Simulation summary

r2SCAN meta-GGA gives Y₅SnSi₂ (space group I4/mcm, no. 140) a net spin moment of 0.00 μB/atom.

As measured, NaUO3 (Pnma) has an ordered moment of 0.2 μB (for U, roughly, at a low temperature, by neutron diffraction, on a powder). HSE06 hybrid DFT gives NaUO₃ (space group R3c, no. 161) a maximum absolute local magnetic moment on U (atomic-sphere integration) of 0.90 Bohr magnetons.

r2SCAN meta-GGA gives La₂Pd₄Zn₃Sn (space group P4̄m2, no. 115) a bare plasma frequency ω_pl of 4.04 eV, a root-mean-square Fermi velocity of 4.66 ×10⁵ m/s, an electrical resistivity times electron MFP of 15.4 ×10⁻¹⁶ Ω m², a lowest Drude plasma frequency of 2.66 eV, an ω_p,max of 4.58 eV and a resistivity × MFP along the best axis of 12.0 ×10⁻¹⁶ Ω m².

r2SCAN meta-GGA gives Ti₅Fe₃ (space group P4/mmm, no. 123) a C11 of 323 GPa, a C12 of 78.4 GPa, a C13 of 90.9 GPa, a C33 of 280 GPa, a C44 of 73.9 GPa and a C66 of 58.8 GPa.

r2SCAN+U predicts that NaMnZr2F11 (space group C2/m) has a C11 of 107 GPa, a C12 of 16.7 GPa, a C13 of 54.3 GPa, a C22 of 129 GPa, a C23 of 47.1 GPa and a C33 of 145 GPa.

HSE06 hybrid DFT gives PbYSbI2 (space group P3m1) a calculated bandgap energy of 1.57 eV.

r2SCAN meta-GGA gives CaMn₂P₂ (space group P3̄m1, no. 164) a Weiss temperature of -2060 K.

r2SCAN meta-GGA predicts that La3AlSn2 (space group Pnma) has a shortest Al–Sn distance of 2.76 Å, a shortest La–Al distance of 3.21 Å and a shortest La–Sn distance of 3.28 Å.

r2SCAN meta-GGA predicts that LaScTeO₆ (space group P3̄1c, no. 163) has a bulk modulus divided by modulus of rigidity of 2.40, a v_l of 6.25 km s⁻¹, a speed of sound (transverse waves) of 3.24 km s⁻¹, a Debye-averaged speed of sound of 3.62 km s⁻¹, a Debye temperature of 447 K and a minimum lattice thermal conductivity of 1.2 W/m-K.

r2SCAN+rVV10 predicts that C12H32Cl2MgN4O6 (space group P-1) has an energy spacing of the two uppermost valence bands of 0.02 eV.

r2SCAN meta-GGA predicts that Li₂TlLaO₄ (space group I4̄2m, no. 121) has a hole effective mass in the ab plane of 3.2 mₑ and a m*_h,∥c of 3.0 mₑ.

r2SCAN+U predicts that LaNiO3 (space group R-3c) has a real permittivity ε′ at 633 nm of 1.4 and an imaginary part of the dielectric function at 633 nm of 3.5.

r2SCAN meta-GGA gives Cs₂KMgF₆ (space group Fm3̄m, no. 225) a 5p-projected electron count per Cs site in the occupied bands of 5.9, an occupied Cs 5p band center relative to the valence band maximum of -4.51 eV, a 3p-projected electron count per K site in the occupied bands of 6.0, an occupied K 3p band center relative to the valence band maximum of -9.28 eV, a 2p-projected electron count per F site in the occupied bands of 5.9 and an occupied F 2p band center relative to the valence band maximum of -0.90 eV.

r2SCAN+rVV10 predicts that Sr₂Ge₂Bi (space group Cmmm, no. 65) has an absolute value of eQV_zz/h at the germanium nucleus of 52.6 MHz, a highest NQR transition frequency for Ge of 8.77 MHz, a V_zz at the Bi nucleus of 104 ×10²¹ V/m², a (V_xx − V_yy)/V_zz at the Bi site of 0.01, an absolute value of eQV_zz/h at the bismuth nucleus of 1058 MHz and a highest NQR transition frequency for Bi of 176 MHz.

r2SCAN meta-GGA predicts that Y₂In₃Sn (space group Pmm2, no. 25) has a CIE 1976 lightness of 83, an a* of 1, a colour coordinate b* of 4 and a C* (CIELAB color) of 4.

r2SCAN meta-GGA gives YAu₂ (space group I4/mmm, no. 139) (remark: metallic, and in good metals electrons carry most of the heat) a carrier thermal conductivity at 300 K according to the Wiedemann–Franz law of 67 W/m-K, a bulk modulus divided by modulus of rigidity of 2.73, a v_l of 3.54 km s⁻¹, a speed of sound (transverse waves) of 1.75 km s⁻¹, a Debye-averaged speed of sound of 1.97 km s⁻¹, a Debye temperature of 213 K and a minimum lattice thermal conductivity of 0.52 W/m-K.